Q: What does PBE give for NbW [Pm-3m, #221]?
A: The volume is 17.0 Å³ per atom.

Q: What does PBE give for δ-MoN [P63mc] (-0.5% biaxial strain in the (0001) plane)?
A: The volume is 10.1 Å³ per atom.
When unstrained MoN (P63mc) is measured, the volume is 10.01 Å³/atom (diffraction).

Q: What does r²SCAN give for TiRuO4 [P-421m, #113] (-0.5% uniaxial deformation along [001])?
A: The volume is 10.4 Å³ per atom.

Q: What does SevenNet-0 (machine-learned potential) give for Ti2NO [R-3m]?
A: The volume is 9.6 Å³ per atom.

Q: What does LDA give for AgAuSn8 [C222]?
A: The volume is 24.2 Å³ per atom.

Task: estimate the EAM (force field) result for Mo.
Answer: volume 15.6 Å³ per atom
Experimentally, it has a volume of 15.57 Å³/atom (diffraction).

Task: estimate the EAM (force field) result for AlWMo2 [P2/m, #10].
Answer: volume 16.4 Å³ per atom

Task: estimate the EAM (force field) result for L12 AuCu3 [Pm-3m, #221] ((001) plane strained biaxially by -1.6%).
Answer: volume 12.9 Å³ per atom
Experimentally, unstrained AuCu3 (Pm-3m) has a volume of 13.08 Å³/atom (diffraction).

Task: estimate the CHGNet 0.3.0 (machine-learned potential) result for AuAsSSe [Amm2, #38] (at p = 1 GPa).
Answer: volume 20.5 Å³ per atom

Q: What does PET-OMat-S (machine-learned potential) give for ordered NaCaAs0.5Sb0.5 [P4mm, #99]?
A: The volume is 32.9 Å³ per atom.

Q: What does GFN1-xTB (tight binding) give for SiC [P3m1]?
A: The volume is 11.8 Å³ per atom.
Experiment gives SiC (R3m) a volume of 10.33 Å³/atom (diffraction).

Q: What does PBE give for ordered Cd0.5Zn0.5S [R3m, #160]?
A: The volume is 23.0 Å³ per atom.